InGaAlSb3 [Imm2], (100) surface, 8.9 Å film / DFT-PBEsol / conduction band minimum below the vacuum level: 4.02 eV
GeCrTe3 [R-3] / r2SCAN+D3(BJ) / V/N: 28.1 Å³ per atom; vs experiment: volume 27.36 Å³/atom (270 K, diffraction)
PdNiGe(100) surface [P4/nmm], 3.6 Å film / DFT-PBE / vacuum work function: 4.72 eV
Ge₅Si [Cm], B-on-Ge substitution (B_{Ge}) (next to 2 Ge and 2 Si), under +1% of biaxial strain in the (001) plane, 1 in 25 / DFT-PBEsol (remark: doubtful) / substitution energy: 0.82 eV
SiGe3S8 [C2], neutral S vacancy (site 1 of 4), 24-atom cell, from the pure elements / PET-OMat-S (machine-learned potential) / formation energy E_f: 1.31 eV
Pt₄GeSi₃ [Pm], In-on-Si substitution (In_{Si}) (site 3 of 3), 16.7% In / DFT-r2SCAN / D(E) averaged from about 0.4 eV below to about 0.4 eV above EF: 0.231 states/eV per atom
CoNiAlAs(010) surface [Pmc2₁], 11.4 Å film / DFT (LDA) / average nearest-neighbour interatomic distance: 2.289 Å / separation of the film's two opposite outermost atomic planes: 10.18 Å / minimum interatomic distance: 2.229 Å
InAlO3 [Cm] / DFT-PBE / enthalpy of formation: -2.14 eV atom⁻¹